Calculated properties

Q: What does rev-vdW-DF2 give for Ge2S3Se (P3m1)?
A: The volume is 21 Å3/atom.

Task: estimate the GGA-PBE result for orthorhombic ZnGeN2 (-1.2% biaxial strain in the (001) plane).
Answer: total energy per atom referenced to zero strain 4.107 meV atom⁻¹ and average in-plane normal stress (+ tensile, − compressive) -4.638 GPa

Q: What does MS2 give for HfSi4CGe4 (R3m) (remark: doubtful: it includes the strain energy of another functional's geometry)?
A: The formation energy from the elements is 0.3 eV per atom.

Task: estimate the GGA-PBEsol result for Zr3TiO8 (I-42m) (+1% biaxial strain in the (110) plane) (remark: doubtful).
Answer: me* 2.83 m0

Q: What does GFN1-xTB (tight binding) give for GeSi5C5Sn (P3m1) (+2.4% biaxial strain in the (0001) plane, other dimensions held)?
A: The D(E) averaged from about 0.4 eV below to about 0.4 eV above EF is 0.263 states/eV per atom.

Task: estimate the GGA-PBE result for Sc3Y2AlN6 (Cm).
Answer: calculated bandgap energy 0.2 eV

Q: What does MACE-MPA-0 (machine-learned potential) give for HfMo3N4 (P2/m)?
A: The lowest optical phonon frequency at Γ (imaginary shown as negative) is -91.91 cm⁻¹.

Q: What does LAK give for Mn2Co5Pt (P4/mmm) (remark: doubtful: it includes the strain energy of another functional's geometry)?
A: The formation energy from the elements is 0.2 eV per atom.

Task: estimate the GGA-PBEsol result for Ca2Hg3Ge (R-3m) (+3% uniaxial strain along [11-20], other dimensions held).
Answer: D(E) averaged from about 0.2 eV below to about 0.2 eV above EF 0.482 states/eV per atom, total energy per atom referenced to zero strain 8.576 meV atom⁻¹ and tension-positive uniaxial stress 3.590 GPa

Q: What does PET-OMat-S (machine-learned potential) give for FeCoSi4 (R-3m) (+2.4% uniaxial strain along [1-100], other dimensions held)?
A: The total energy per atom referenced to zero strain is 3.786 meV atom⁻¹ and the tension-positive uniaxial stress is 4.182 GPa.

Task: estimate the DFT-LDA result for TlPbI2Br (P4/mmm).
Answer: hole conductivity effective mass (directional harmonic mean) 0.079 m0

Q: What does SevenNet-0 (machine-learned potential) give for MnFe2Co2Ni7 (Amm2)?
A: The Voigt–Reuss–Hill shear modulus is 57.53 GPa and the polycrystalline Young's modulus (Hill) is 153.0 GPa.

Q: What does DFT-LDA give for fluorite-type CoSi2 (Fm-3m) (remark: without LO-TO splitting)?
A: The highest-frequency Γ mode without LO–TO splitting is 354 cm⁻¹.

Task: estimate the GGA-PBE result for rock salt VN (Fm-3m).
Answer: D(E) averaged from about 0.2 eV below to about 0.2 eV above EF 0.882 states/eV per atom, Voigt–Reuss–Hill shear modulus 156.7 GPa, polycrystalline Young's modulus (Hill) 403.3 GPa, elastic tensor component C11 620.2 GPa, elastic tensor component C12 162.6 GPa and elastic tensor component C44 121.1 GPa
When it is measured, the shear modulus is 142 GPa (NaCl type) and the Young's modulus is 357 GPa (NaCl type). When VN (Fm-3m) is measured, the C12 is 135 GPa (film, line-focus acoustic microscopy) and the C44 is 133 GPa (film, line-focus acoustic microscopy). When VN (cubic, Fm-3m) is measured, the C11 is 537 GPa (epitaxial single-crystal film on MgO(001), 2.6 um thick, SAW velocity directional variation).

Task: estimate the WC result for Na3SbAs2Cl2 (Fmm2).
Answer: calculated bandgap energy 0.0 eV

Task: estimate the optB88-vdW result for Ge4S3Se5 (C2) (+1% biaxial strain in the (001) plane).
Answer: hole conductivity effective mass (directional harmonic mean) 1.673 m0, total energy per atom referenced to zero strain 1.026 meV atom⁻¹ and average in-plane normal stress (+ tensile, − compressive) 0.606 GPa

Task: estimate the PET-OMat-S (machine-learned potential) result for NbCo2Ni (P4/mmm).
Answer: elastic tensor component C44 96.51 GPa, isotropic Poisson ratio (VRH) 0.348, polycrystalline longitudinal sound velocity 5.405 km s⁻¹, polycrystalline shear wave velocity 2.607 km s⁻¹ and elastic-constant Debye temperature TD 374.2 K

Q: What does PBEsol+SOC give for TeSe (P4/mmm) (-2.25% uniaxial strain along [110])?
A: The volume is 26 Å3/atom.

Task: estimate the HSE result for cuprite (Cu2O).
Answer: calculated bandgap energy 2.2 eV
In experiments on it, the band gap is 2.2 eV (0 K).

Q: What does optB86b-vdW give for an atomically thin sheet of MnPS3 (on the lattice of MnPSe3)?
A: The net spin moment is 1.0 μB/atom.

Q: What does LAK give for γ-MoC (P-6m2)?
A: The volume is 11 Å3/atom.

Q: What does MACE-MPA-0 (machine-learned potential) give for HfZrSnO6 (P3m1)?
A: The elastic tensor component C44 is 167.1 GPa.

Task: estimate the DFT-LDA result for W4S5Te3 (P3m1) (+2% uniaxial strain along [1-100], other dimensions held).
Answer: calculated bandgap energy 0.0 eV

Q: What does MACE-MPA-0 (machine-learned potential) give for PtPdNi2Si4 (Pm) (+2% biaxial strain in the (001) plane)?
A: The total energy per atom referenced to zero strain is 7.035 meV atom⁻¹ and the average in-plane normal stress (+ tensile, − compressive) is 3.983 GPa.